ordered Mg0.5Cd0.5Se (space group P-6m2, No. 187) by HSE03 → theoretical bandgap energy 0.99 eV
ordered ZnS0.625Se0.25Te0.125 (space group P3m1, No. 156) by HSE06 → theoretical bandgap energy 1.18 eV
Al8Co (space group I4/mmm, No. 139) by HSE06 → theoretical bandgap energy 0.00 eV
C8H18N2S4 (space group C2/m, No. 12) by HSE06+D3 → theoretical bandgap energy 2.93 eV
Ru3Hf5 (space group P4/mmm, No. 123) by HSE06 → theoretical bandgap energy 0.00 eV
InBi2S4I (space group C2/m, No. 12), (001) plane strained biaxially by -1.5% by HSE06 → theoretical bandgap energy 2.08 eV
Sc4C3 (space group I-43d) by r2SCANh → theoretical bandgap energy 1.07 eV
CdRb2GeTe4 (space group I-42m, No. 121), lattice fixed to that of Cs2CdGeTe4 by evGW0@PBEsol → theoretical bandgap energy 2.15 eV
alpha-NbO2 (space group I41/a), +0.5% biaxial strain in the (001) plane by DSH → theoretical bandgap energy 1.51 eV; vs observed: unstrained NbO2 (I41/a): band gap 0.88 eV
Ag3Ti2 (space group I4/mmm, No. 139), under an applied pressure of 10 GPa by PBEsol+DMFT → theoretical bandgap energy 0.00 eV
HfSrP2O8 (space group P-3m1, No. 164) by DD-RSH-CAM → theoretical bandgap energy 8.27 eV
silver tetrachlorogallate (space group P-1, No. 2) by HSEsol → theoretical bandgap energy 4.50 eV
C6H4ClN3 (space group P-1, No. 2) by HSE06+D3(BJ) → theoretical bandgap energy 3.72 eV
Ba2La2O5 (space group P4/mmm) by MS2 → theoretical bandgap energy 2.23 eV
Au7Al (space group P-1) by HSE06 → theoretical bandgap energy 0.00 eV
NiCuO2 (space group R-3m, No. 166), lattice fixed to that of CuFeO2 by HSE06 (remark: doubtful: a control may not isolate what it is meant to, or may not be quite as described) → theoretical bandgap energy 0.00 eV; vs observed: NiCuO2 (phase not stated): band gap 2.4 eV (sol-gel film on p-Si)
Sn3In3Cu4Sb2 (space group R3m, No. 160), lattice fixed to that of Au4In3Sn3Sb2 by PBEsol → theoretical bandgap energy 0.00 eV
AlTlHg2Cl4 (space group Cm, No. 8) by B1WC → theoretical bandgap energy 2.30 eV
SnGeTe3 (space group P21/c) by HSE06 → theoretical bandgap energy 0.79 eV
cubic magnesium peroxide by r2SCAN+D4 → theoretical bandgap energy 4.60 eV; vs observed: MgO2 (Pa-3): optical gap 4.41 eV (nanostructure, UV-Vis absorption)
Ag3Au2Y3 (space group P-62m, No. 189), +2% uniaxial strain parallel to [11-20] by r2SCAN → theoretical bandgap energy 0.00 eV
C3H3BrN2O3 (space group P21/m), -0.5% biaxial strain in the (001) plane by HSE06+D3 → theoretical bandgap energy 4.29 eV
ordered GeTe0.5S1.5 (space group C2, No. 5), -1% uniaxial strain parallel to [010] by HSEsol → theoretical bandgap energy 2.50 eV
bromine (space group Cmce, No. 64) by r2SCANh → theoretical bandgap energy 2.38 eV